Calculated properties

tetragonal Nb5Cr4 (I4/mmm)
functional: SOGGA
N(E) within ~0.2 eV of EF: 0.837 states/eV per atom

L12 VRh3, (111) in-plane biaxial strain of +1.6%
functional: HSE06
N(E) within ~0.2 eV of EF: 0.377 states/eV per atom
Fermi velocity averaged over the Fermi surface: 7.204 10⁵ m/s

rhombohedral Mn4C3O (R-3m)
functional: MACE-MPA-0 (machine-learned potential)
minimum optical phonon frequency ω_min at the Γ point (imaginary modes negative): 60.35 cm-1

triclinic NO2 (P-1), at p = 4.5 GPa
functional: rVV10
volume per atom: 11 A^3/atom
expt.: NO2 (P21/c) at ambient pressure: volume = 13.54 Å³/atom (228 K, diffraction)